Calculated properties

When elemental iron (P6/mmm) is calculated with r²SCAN-L (remark: doubtful: it relaxed to a cell whose proportions differ from the given one's by over 8%), the atomic volume is 12.1 A^3/atom. As measured, Fe (Im-3m) has a volume of 11.76 Å³/atom (298 K, diffraction).
We ran DFT (r2SCAN) on a (001) film of CsLiPbSe2 (thickness t ≈ 10 Å (ordered-cell indices), K substitution at the outermost Cs sites) and found that its conduction band minimum below the vacuum level is 2.63 eV.
We ran hybrid DFT (HSE06) on the (311) surface of AuIn2 (Fm-3m) (7.9 Å film) and found that its DOS within ~0.2 eV of EF is 0.396 states/eV per atom.
We ran HLE16 on aluminum-site silicon (Si(Al)) (site 4 of 6) in ScAl3N4 (P3m1) (1-in-18 replacement) and found that its theoretical width of the largest electronic gap close to EF is 2.843 eV and its theoretical ε(lowest unoccupied) − ε(highest occupied) is 0.000 eV.